DFT results

OFR2 run on C₄N₅S₃ (space group P1̄) finished: density of states within about 0.4 eV of the Fermi energy = 0.186 states/eV per atom
DFT-HSE06 run on Sr3Fe2O4I2 (space group I4/mmm) (remark: doubtful: the run may have ended in a false, metastable or unconverged electronic or spin state) finished: calculated band gap Eg = 0.00 eV
PET-OMAD-S (machine-learned potential) run on Ti4Pd4Cu4Ga2AlIn (space group I-42m) finished: lowest zone-center optical phonon frequency (negative if imaginary) = 52.71 cm-1
DFT-HSE06 run on Pb₃SiO₅ (space group I4/mcm), using the Ba₃SiO₅ cell parameters finished: mean nearest-neighbour (NN) spacing = 2.031 angstrom
DFT-HSE06 run on RbAlAsH (space group P63mc) finished: crystal density = 3.354 g/cm^3, mean nearest-neighbour (NN) spacing = 2.136 angstrom, a-axis lattice constant = 4.096 angstrom, lattice parameter c = 12.84 angstrom, average nearest-neighbor distance at the 3-coordinate As site = 2.490 angstrom
PBEsol+SOC run on Y₃Ru₂Au (space group P4/mmm) finished: density of states within about 0.2 eV of the Fermi energy = 0.510 states/eV per atom
DFT-HSE06 run on zinc-blende SiGe (space group F4̄3m), uniaxial strain ε = +1% along [001] finished: effective mass of electrons = 0.26 mₑ
rev-vdW-DF2 run on A15 Mo3Al (space group Pm-3n), +2.25% biaxial strain in the (111) plane finished: calculated band gap Eg = 0.00 eV; vs expt.: unstrained Mo3Al (Pm-3n): band gap 0 eV (a metal, no gap)
DFT-PBEsol run on Ga2Si2P3Br3, sheet finished: average in-plane Young's modulus of the sheet = 64.30 N/m
r2SCAN+rVV10 run on In2Ga2P3As (space group Pm), -0.75% biaxial strain in the (001) plane finished: hole eff. mass (directional harmonic avg.) = 0.177 mₑ, elastic strain energy = 1.328 meV/atom, mean in-plane stress σ∥ (positive = tensile) = -1.210 GPa
mTASK run on Sb₂Se₂Te (space group R3̄m), at 0.5 GPa finished: calculated band gap Eg = 0.85 eV
DFT-PBEsol run on rock-salt KBr (space group Fm-3m) finished: mean high-frequency relative permittivity = 2.615, long-wavelength index of refraction (isotropic average) = 1.617, signed birefringence (nε − nω) = 0.000; vs expt.: electronic permittivity 2.33 (NaCl structure, square of refractive index), refractive index 1.56 (at 587.6 nm, 295 K)
DFT (LDA) run on Al₃B₃Sb₄As₂ (space group P3m1), (0001) biaxial strain, ε = -1.6% finished: density of states within about 0.4 eV of the Fermi energy = 0.142 states/eV per atom
PET-OMat-S (machine-learned potential) run on Mn2Fe4PtNi5 (space group Pmm2) finished: average volume per atom = 11.6 A^3/atom
DFT-HSE06 run on Na₃LuCl₆ (space group R3) finished: calculated band gap Eg = 6.80 eV
r2SCAN+SOC run on Cs₂CaZn₂S₄ (space group C2/m) finished: heat of formation = -1.49 eV per atom
DFT-r2SCAN run on Mg3IrO6 (space group R-3), +2% biaxial strain in the (0001) plane finished: calculated band gap Eg = 0.00 eV
DFT-PBEsol run on Co₃Ga (space group Pm3̄m), (001) biaxial strain, ε = +2% finished: crystal density = 9.240 g/cm^3, mean nearest-neighbour (NN) spacing = 2.481 angstrom, d_min(Ga–first shell) = 2.481 angstrom, maximum distance from Ga to its first-shell neighbors = 2.549 angstrom, ε⊥ (normal to the (001) plane) = -3.517 %
DFT (LDA) run on LaYSiN2O2 (space group P3m1) finished: effective mass of electrons = 0.41 mₑ
TPSS run on Tl2MnSnTe4 (space group I-42m) finished: largest local spin magnetic moment μ_spin = 4.210 μB
SevenNet-l3i5 (machine-learned potential) run on ScTaCoSi2 (space group C2/m), at 2 GPa finished: average volume per atom = 14.8 A^3/atom
DFT-HSE06 run on Pb₂HFBr₂ (space group P4̄m2) finished: average volume per atom = 23.0 A^3/atom
DFT-r2SCAN run on ZrNbSi₂Bi₂ (space group P4mm), uniaxial strain ε = -1.2% along [001] finished: mean transverse normal strain = 0.338 %
DFT-HSE06 run on Sc₅Fe₄Cu (space group P4/mmm) (remark: doubtful: the cell isn't fully relaxed) finished: heat of formation = -0.06 eV per atom